crystal & space group & case & method & remark & result & experiment \\
\hline
CaCO$_3$ & P321, trigonal & - & MACE-MPA-0 (machine-learned potential) & - & ΔE$_f$ -2.45 eV atom⁻¹ & CaCO3 (trigonal, R-3c): formation enthalpy -1207 kJ/mol \\
Gd$_2$O$_3$ & P6/mmm, hexagonal & - & PBEsol & - & mean atomic volume 19.1 Å³ per atom & Gd2O3 (Ia-3): volume 15.70 Å³/atom (diffraction) \\
ZrNb3WC5 & R3m & - & PBEsol & - & crystal density 9.146 g/cc; average distance from each atom to its closest neighbor 2.216 Å; length of lattice vector a 3.161 Å; lattice constant c 38.65 Å; average distance from the Zr site to its 6 nearest neighbors 2.300 Å & - \\
Sn$_2$HgMg$_2$S$_5$ & I4/mmm, tetragonal & - & SevenNet-0 (machine-learned potential) & - & mean atomic volume 21.8 Å³ per atom & - \\
Cu$_2$AgNi$_3$Ge$_2$ & Pmm2, orthorhombic & - & revPBE & - & mean atomic volume 13.3 Å³ per atom & - \\
Ni$_3$Pt$_3$P$_2$ & P-4m2, tetragonal & - & PBEsol & - & crystal density 13.49 g/cc; average distance from each atom to its closest neighbor 2.464 Å; length of lattice vector a 3.607 Å; lattice constant c 7.790 Å; average distance from the P site to its 12 nearest neighbors 2.625 Å & - \\
Hf3GeO8 & P-4m2 & on the lattice of Hf3ZrO8 & PBEsol & without LO-TO splitting & highest optical phonon frequency at Γ 687 cm^-1 & - \\
Al3In & I4/mmm & +2% biaxial strain in the (001) plane & PBEsol & - & length of lattice vector a 4.315 Å & - \\